Simulation summary

r2SCAN predicts that Ra<sub>3</sub>BaN<sub>4</sub>H<sub>4</sub> (#107) has a net spin moment of 0.00 Bohr magnetons per atom.
r2SCAN gives Li<sub>2</sub>NiSi (#216) an energy width of the hyperbolic regime of 0.00 eV, a chroma √(a*² + b*²) of 20, a CIELAB lightness of 82, a CIELAB red–green component of -3, a CIE b* of 19 and a smallest eigenvalue of the plasma frequency tensor of 7.05 eV.
r2SCAN predicts that BaCN<sub>2</sub> (#160) has a maximum phonon frequency ω<sub>max</sub> at the Gamma point (no NAC) of 2157 cm-1, an absolute Raman efficiency of the dominant line in the 120–400 cm⁻¹ window of 649.6 10⁻⁹ per cm and steradian, a Raman efficiency summed over all non-longitudinal modes between 120 and 400 cm⁻¹ of 1260.1 10⁻⁹ per cm and steradian and an area of the most intense Raman band in the 120–400 cm⁻¹ range as a percentage of the full-spectrum area of 47 %. Experimentally, BaCN2 (tetragonal, I4/mcm) has a highest zone-centre phonon of 1960 cm⁻¹ (powder, FT-IR).
phonons alone in PBEsol, at 300 K predicts that KSc3Bi2Te2 (R-3m) has an electron mean free path at 300 K of 13.6 nm.